Computed values

We ran r2SCAN meta-GGA on tetragonal LaOCl (P4/nmm, #129) and found that its electron effective mass is 0.80 electron masses.
Experimentally, ZrBaO3 (Pm-3m) has a band gap of 5.0 eV (perovskite, powder, optical spectroscopy). We ran DFT (PBEsol) on cubic perovskite ZrBaO3 and found that its calculated band gap is 3.1 eV.
Measurements on FeLiP2O7 (P21) find an ordered moment of 4.6 μB (for Fe, at 1.5 K). When monoclinic FeLiP2O7 (P21, #4) is calculated with DFT (PBE) (remark: not the ground state), the largest spin moment on one atom is 4.078 μB.
We ran rSCAN on tetragonal Pb4C3Ge (P-4m2, #115) (remark: doubtful) and found that its density of states within about 0.2 eV of the Fermi level is 0.155 states/eV per atom.
When Hf3Zr2N5 (R-3m) is calculated with DFT-LDA, the volume is 11 Å³ per atom.
We ran r2SCAN+rVV10 on tetragonal Ti2PbSrO6 (P4/mmm, #123) (under biaxial strain of +2% in the (001) plane, other dimensions fixed) and found that its electron effective mass is 0.69 electron masses.
We ran PET-OMAD-S (machine-learned potential) on rhombohedral Cd4S3Te (R-3m, #166) and found that its shear modulus (Hill average) is 29.40 GPa, its Young's modulus (Hill average) is 77.52 GPa, its elastic constant C11 is 105.7 GPa, its elastic constant C12 is 50.41 GPa, its elastic constant C13 is 55.14 GPa and its elastic constant C33 is 108.3 GPa.
We ran PET-OMat-S (machine-learned potential) on orthorhombic CoMnB2 (Amm2, #38) and found that its lowest optical phonon at the zone centre (negative if imaginary) is 226.2 cm⁻¹.
We ran SevenNet-l3i5 (machine-learned potential) on orthorhombic HgCaF4 (Cmmm, #65) and found that its bulk modulus is 61 GPa.
Measurements on WN (P-6m2) find a volume of 10.23 Å³/atom (diffraction). We ran DFT (PBEsol) on hexagonal WN (P63/mmc, #194) and found that its volume is 10 Å³ per atom.
When rhombohedral Sn3Ge3As8 (R3, #146) is calculated with DFT (PBE), the lowest optical phonon at the zone centre (negative if imaginary) is 32.52 cm⁻¹.
When trigonal AlGaAs2 (P3m1, #156) is calculated with PET-OMat-S (machine-learned potential), the formation energy is -0.4 eV per atom.
We ran DFT (PBE) on tetragonal Cr2HfN3 (I4/mmm, #139) and found that its formation energy is -0.8 eV per atom.
We ran DFT (PBE) on monoclinic ZnMn2CdTe4 (Cm, #8) (under biaxial strain of +2% in the (001) plane, other dimensions fixed) and found that its magnetic moment is 1.2 μB per atom.
As measured, BAs (F-43m) has a highest zone-centre phonon of 697.7 cm⁻¹ (zinc blende, single crystal, Raman spectroscopy). When cubic BAs is calculated with GFN1-xTB (tight binding) (remark: without LO-TO splitting), the highest zone-center phonon is 703 cm⁻¹.
When monoclinic Sn4SSeTe2 (Pm, #6) is calculated with rev-vdW-DF2, the hole mass (harmonic mean over directions) is 0.178 m_e.
We ran DFT (PBE) on monoclinic Pb2AsTaS6 (C2/m, #12) (remark: doubtful) and found that its hole mass (harmonic mean over directions) is 0.424 m_e.
When Cu2O (Pn-3m) is measured, the Poisson's ratio is 0.454 (single crystal, ultrasonic), the longitudinal speed of sound is 4.5 km/s (single crystal) and the Debye temperature is 182 K (298 K, from Debye-Waller factor, using heavy-atom mass only, X-ray diffraction). When Cu2O (Pn-3m) is calculated with r2SCAN+D4, the Poisson's ratio (Hill average) is 0.476, the longitudinal speed of sound in a polycrystal is 4.770 km/s, the transverse speed of sound in a polycrystal is 1.023 km/s and the elastic Debye temperature is 149.1 K.
We ran r2SCAN meta-GGA on a sheet of Ge2Sc2S5 and found that its ionization energy is 6.3 eV.
When GeSi2N4 (Pm) (-1.6% uniaxial strain along [001]) is calculated with GFN1-xTB (tight binding), the volume is 12 Å³ per atom.
When Nb5C2N3 (C2/m) is calculated with PET-OMat-S (machine-learned potential), the bulk modulus is 282 GPa.
When TaW (Pm-3m) is calculated with DFT (PBEsol), the density of states within about 0.2 eV of the Fermi level is 0.720 states/eV per atom and the mean Fermi velocity is 6.867 10⁵ m/s.
We ran DFT (PBEsol) on orthorhombic AlGaPAs (Pmm2, #25) (uniaxially strained by -2.4% along [010]) and found that its lattice constant a is 3.936 Å, its lattice constant b is 3.841 Å, its lattice constant c is 5.619 Å, its density is 3.960 g/cm³, its mean distance to the nearest neighbour is 2.381 Å and its shortest distance from P to its first shell of neighbours is 2.363 Å.
When monoclinic Ir2TiHfSi4 (Pm, #6) (pressure: 6 GPa) is calculated with DFT (PBEsol), the density of states within about 0.2 eV of the Fermi level is 0.541 states/eV per atom.